DFT results

r2SCAN predicts that SrAl2C2 in P-3m1 (+0.8% equibiaxial strain in (0001)) has a calculated band gap of 0.70 eV.

SevenNet-l3i5 (machine-learned potential) gives pyrite-type GeN2 in Pa-3 (at 15 GPa) a volume of 8.5 Å³ per atom.

SevenNet-l3i5 (machine-learned potential) gives Ti2Zn2NiCuAl2 in P-4m2 a shear modulus (Hill average) of 23.15 GPa, a Young's modulus (Hill average) of 65.21 GPa, an elastic constant C11 of 175.2 GPa, an elastic constant C12 of 70.59 GPa, an elastic constant C13 of 112.0 GPa and an elastic constant C33 of 126.5 GPa.

PET-OMat-S (machine-learned potential) gives TaMoSiC3 in P3m1 a bulk modulus of 199 GPa.

Measurements on SrAu5 (P6/mmm) find a volume of 21.10 Å³/atom (diffraction). LDA gives SrAu5 in F-43m a volume of 19.2 Å³ per atom.

PBEsol gives Ta2Nb5 in R-3m a volume of 17.6 Å³ per atom.

WC gives CsGeO6I in P312 (remark: without LO-TO splitting) a top optical phonon of 654 cm⁻¹.

rev-vdW-DF2 predicts that SnZn3Te4 in P-43m has an energy of formation of -0.24 eV per atom.

LAK predicts that BaRhSiO6 in P312 has a net moment of 0.32 μB per atom.

PET-OMAD-S (machine-learned potential) gives ordered Mg0.2Zn0.8O in I4/mmm (-0.75% equibiaxial strain in (100)) a volume of 9.6 Å³ per atom.

HSE06 predicts that V4NiPd in Cmmm (+3% equibiaxial strain in (001)) (remark: without LO-TO splitting) has a top optical phonon of 299 cm⁻¹.

r2SCAN predicts that Zr6PtSb2 in P-62m (+3.6% equibiaxial strain in (11-20), other strain components zero) has a density of states within about 0.2 eV of the Fermi level of 0.700 states/eV per atom, an energy relative to the unstrained cell of 45.39 meV/atom and a mean in-plane stress, positive in tension of 8.476 GPa.